| Crystal | Symmetry | Case | lab value | Method | Remark | Result |
|---|---|---|---|---|---|---|
| monoclinic Ag2Nb4O11 (silver niobium oxide) | Cc, no. 9 | - | - | r2SCAN | - | incompressibility 146 GPa |
| orthorhombic Fe5B2 (iron boride) | Cmmm, no. 65 | - | - | r2SCAN+rVV10 | - | shear modulus 127 GPa; modulus of elasticity in tension 318 GPa |
| cubic Mo3Zn2N (molybdenum zinc nitride) | P4132, no. 213 | - | - | HSE06 | - | average volume per atom 12.8 Å³ per atom |
| C | Immm | - | C (diamond, Fd-3m): thermal conductivity 2000 W/(m K) (293 K) | Boltzmann equation in r2SCAN+rVV10 | - | proportion of κ_L due to wave-like phonon tunnelling at 300 K (Boltzmann equation, r2SCAN) 0.20 %; mean relative spectral width of the phonon modes at 300 K from Boltzmann transport theory at the r²SCAN level 0.13 %; direction-averaged lattice thermal conductivity κ_L at 300 K from dispersion-corrected r2SCAN 87.5 W m⁻¹ K⁻¹ |
| tetragonal MnSn4 intermetallic | I4/mmm, no. 139 | no spin | - | r2SCAN+rVV10 | - | formation enthalpy 0.21 eV/atom |
| tetragonal AuGaSn intermetallic | P4/nmm, no. 129 | - | - | r2SCAN+rVV10, with independent particles | - | film k at 193 nm 1.75; n (film, λ = 193 nm) 0.93 |
| Mg2ZnP2 | P3m1 | - | - | ensemble Monte Carlo (on r2SCAN's valleys corrected by HSE06) | with couplings borrowed from higher states | drift velocity of electrons in an electric field of 100 kV/cm 1.15 10⁷ cm/s |
| orthorhombic Li3Zn2F7 (lithium zinc fluoride) | Cmc21, no. 36 | - | - | G₀W₀@r2SCAN (with r2SCAN's spin-orbit coupling added) | - | calculated minimum direct band gap (G0W0+SOC) 9.14 eV; calculated difference between the direct and fundamental band gaps (G0W0+SOC) 0.02 eV |
| orthorhombic BaCuV2O7 (barium copper vanadium oxide) | Pnma, no. 62 | - | volume 14.17 Å³/atom (diffraction) | r2SCAN+U | - | average volume per atom 14.2 Å³ per atom |
| trigonal Sc2CoCuSn2 intermetallic | P3m1, no. 156 | - | - | r2SCAN, harmonic | - | highest frequency in the r²SCAN phonon dispersion 247 cm-1; lowest wavenumber of the cell-doubling phonons calculated with r2SCAN (negative if imaginary) 69 cm-1; ratio of the frequencies just above and just below the lowest phonon gap in r2SCAN (1 for a gapless spectrum) 1; 1D u_rms(Sn) at 0 K (r2SCAN) 0.0355 Å; Sn phonon band center from r2SCAN 134 cm-1; ⟨F⟩_Sn (r²SCAN) 147 N/m |
| Ca2CuFeO3Se | P4/nmm | - | - | r2SCAN, with PBEsol+U's ε∞ | - | wavenumber of the highest vibrational mode at the Brillouin zone center with TO–LO splitting 736 cm-1 |
| rhombohedral LaGdO2 (lanthanum gadolinium oxide) | R-3m, no. 166 | temperature: 300 | - | Boltzmann equation in PET-OMat, on a structure that the potential relaxed and DFT didn't | without scattering by electrons or spins; metallic, and in good metals electrons carry most of the heat; the lattice part leaves out scattering by electrons, so may be too high | MLIP-BTE κ_l ∥ b at 300 K 19.07 W m⁻¹ K⁻¹; lattice thermal conductivity κ_L in the c direction at 300 K from the phonon BTE with a machine learning interatomic potential 13.21 W m⁻¹ K⁻¹ |